First-principles data

GGA-PBEsol run on MgCdZnTe3 [Imm2] (remark: doubtful) finished: mean clamped-ion dielectric constant = 7.663, mean long-wavelength refractive index = 2.768
GGA-PBEsol run on YCd2BiO6 [R3, no. 146] (remark: doubtful) finished: mean clamped-ion dielectric constant = 5.454, mean long-wavelength refractive index = 2.335
GGA-PBEsol run on CaAg2S2 [P-3m1, no. 164] (remark: doubtful) finished: mean clamped-ion dielectric constant = 7.982, mean long-wavelength refractive index = 2.825
GGA-PBEsol run on RbMg4Sb3 [R-3m, no. 166] (remark: doubtful) finished: mean clamped-ion dielectric constant = 9.117, orientation-averaged phonon thermal conductivity at 300 K = 2.189 W/(m·K), lattice contribution to the thermal conductivity normal to the c axis at 300 K = 2.442 W/(m·K), c-axis component of the lattice thermal conductivity tensor at 300 K = 1.682 W/(m·K), Tr(κL)/3 at 300 K with zero isotopic mass variance = 2.207 W/(m·K), mean long-wavelength refractive index = 3.019
GGA-PBEsol run on beryllium selenide (BeSe) [P42/mnm, no. 136] finished: mean clamped-ion dielectric constant = 5.863, mean long-wavelength refractive index = 2.421, optical birefringence (extraordinary minus ordinary) = -0.030 [lab value: BeSe (F-43m): electronic permittivity 6.1]
HLE16 run on lithium platinate (Li2PtO3) [C2/m, no. 12], [100] axis strained uniaxially by +0.75% finished: mean clamped-ion dielectric constant = 5.260, mean long-wavelength refractive index = 2.294
r²SCAN+D3(BJ) run on Ba4SbTe2Cl [I4/mmm, no. 139] (remark: doubtful) finished: mean clamped-ion dielectric constant = 5.930, mean long-wavelength refractive index = 2.435
GGA-PBEsol run on Ca4TiSiO8 [Cmmm] finished: mean clamped-ion dielectric constant = 4.510, mean long-wavelength refractive index = 2.124
LDA run on ordered Cs0.5K0.25Rb0.25CaSb [I4mm, no. 107] finished: mean clamped-ion dielectric constant = 6.481, mean long-wavelength refractive index = 2.546
GGA-PBEsol run on Ag3VTe4 [P-43m] (remark: doubtful) finished: mean clamped-ion dielectric constant = 9.404, orientation-averaged phonon thermal conductivity at 300 K = 2.014 W/(m·K), Tr(κL)/3 at 300 K with zero isotopic mass variance = 2.025 W/(m·K), mean long-wavelength refractive index = 3.067
GGA-PBEsol run on AgBO2 [C2/m] finished: mean clamped-ion dielectric constant = 3.817, mean long-wavelength refractive index = 1.954
GGA-PBEsol run on LiAgS [Pmn21] (remark: doubtful) finished: mean clamped-ion dielectric constant = 6.599, mean long-wavelength refractive index = 2.569